DFT results

Task: estimate the r2SCAN+rVV10 result for ZrNb3C4 in R-3m, #166.
Answer: bulk modulus 295 GPa

When Cu2Pd3Se4 (P21/c) is measured, the density is 8.02 g/cm³ (jagueite, natural, slightly Ag-bearing, X-ray density).
Q: What does PBEsol give for Cu2Pd3Se4 in P21/c, #14?
A: The density is 8.32 g/cm³, the energy above competing phases is 4 meV/atom and the states at Fermi level is 0.24 per eV per atom.

Q: What does r2SCAN give for the (104) surface of Ba3YMg4 in P4/mmm?
A: The surface energy is 0.56 J/m2.

Task: estimate the r2SCAN result for ZnAl2Te4 in I-4.
Answer: bulk modulus 35 GPa

Q: What does r2SCANh give for TlBi24Ga7O48 in Cm, #8?
A: The calculated band gap with spin-orbit coupling is 2.92 eV, the density is 8.66 g/cm³ and the energy above competing phases is 71 meV/atom.

Task: estimate the r2SCAN result for Sc2NiSi in P21/m, #11.
Answer: surface energy of the lowest termination of the easiest face 1.13 J/m² and work function of the lowest termination of the easiest face 3.26 eV

Q: What does r2SCAN give for TaNbO2N2 in C2/m, #12?
A: The magnetic moment is 0.00 μB/atom.

Q: What does r2SCAN give for a (011) slab of B31 NiSi (non-spin-polarized)?
A: The surface energy is 1.73 J/m2.

Task: estimate the DD-r2SCANH with spin-orbit coupling result for RhSbSe in P213, #198.
Answer: calculated band gap 1.03 eV

Q: What does r2SCAN give for a (010) slab of Sc2AgS in Cmcm, #63?
A: The surface energy is 0.78 J/m2.

Q: What does r2SCAN give for antiperovskite Gd3AlC?
A: The bulk modulus is 75 GPa.

Task: estimate the r2SCAN result for BiNiSe in P213.
Answer: shear modulus 46 GPa and Young's modulus 119 GPa

In the lab, ScVO4 (I41/amd) shows a volume of 11.79 Å³/atom (296 K, diffraction).
Q: What does r2SCAN+rVV10 give for scheelite-type ScVO4?
A: The volume is 10.3 Å³/atom.

Q: What does r2SCANh give for GaAl15C8S8 in C2?
A: The calculated band gap is 2.60 eV.

Task: estimate the r2SCAN+rVV10 result for a (201) slab of Zr5S2 in C2/c, #15.
Answer: surface energy 1.82 J/m2

Task: estimate the r2SCAN, of the electrons alone, at long wavelengths result for Ca3MoO6 in R-3, #148.
Answer: birefringence 0.050 and refractive index 1.999

Q: What does r2SCAN give for Fe6RhAl in P4/mmm?
A: The density is 7.77 g/cm³, the energy above competing phases is 157 meV/atom, the cohesive energy is 4.76 eV/atom and the states at Fermi level is 0.44 per eV per atom.

Task: estimate the r2SCAN+rVV10 result for a (100) slab of PbS3 in P21/m, #11.
Answer: surface energy 0.24 J/m2

Q: What does r2SCAN+rVV10 give for Cu2InBSe4 in I-42m, #121?
A: The volume is 20.1 Å³/atom.

Task: estimate the HSE06 result for CrTi7O8(SO4)8 in P1.
Answer: calculated band gap 2.38 eV

Task: estimate the r2SCAN+rVV10 result for 1T''-VTe2.
Answer: exfoliation energy 24.03 meV/Å²

Task: estimate the r2SCAN result for Dy3S2 in R-3m, #166.
Answer: volume 23.8 Å³/atom

Task: estimate the r2SCAN+rVV10 result for Na2SrO2 in P-3m1, #164.
Answer: density 3.70 g/cm³, energy above competing phases 17 meV/atom and cohesive energy 4.01 eV/atom

Task: estimate the r2SCAN result for the (001) surface of Li2PtO2 in Immm.
Answer: surface energy 0.78 J/m2